First-principles data

formula	symmetry	system	experiment	functional	calculated band-gap energy [eV]
β-zinc molybdate	-	-	band gap = 3.22 eV (wolframite)	DFT-HSE06	3.55
ZrCuSiAs-type LaZnAsO	-	-	band gap = 1.5 eV (tetragonal ZrCuSiAs-type, quoted from earlier work)	LAK	1.08
body-centered cubic sulfur hexafluoride	-	-	-	HSE06+D3	9.32
LaYSe2	P4/mmm	-	-	DFT-PBEsol	0.00
cubic ordered Hf$_{0.25}$Ti$_{0.75}$C	Pm-3m	-	-	DFT-HSE06	0.00
tetragonal Mo$_{2}$Ag$_{2}$Cu	I4mm	uniaxial strain ε = +2.4% along [001]	-	HISS	0.00
cubic Ti$_{5}$Pt$_{3}$	Im-3m	-	-	HSE12	0.00
Si3GeO8	Pmmm	-	-	mBJ	5.79
HfNbCr4	F-43m	+1.5% biaxial strain in the (110) plane	-	DFT-HSE06	0.00
trigonal SnHgS$_{2}$	P3m1	uniaxial strain ε = +0.5% along [11-20]	-	DFT (LDA)	0.28
trigonal ordered Cs$_{3}$TeSe$_{0.5}$S$_{0.5}$	P3	-	-	DFT-HSE06	2.53
Ag2BaGeCl6	R3	-	-	DFT-PBEsol	2.59
chalcopyrite silver aluminum telluride	-	at 4 GPa	AgAlTe2 (I-42d) at ambient pressure: band gap = 2.35 eV	GLLB-SC	2.62
monoclinic NaAlSe$_{2}$	C2/c	ε$_{biax}$ = +1.6% in the (001) plane, all other strains zero	-	DFT-HSE06	3.55
V3N	P6322	on the lattice of Fe3N	unstrained V3N (phase not stated): band gap = 0 eV (metallic, no gap)	PBEsol+SOC	0.00
trigonal ordered In$_{0.5}$Ga$_{0.5}$P$_{0.5}$Sb$_{0.5}$	P3m1	-	-	LDA (VWN)	0.00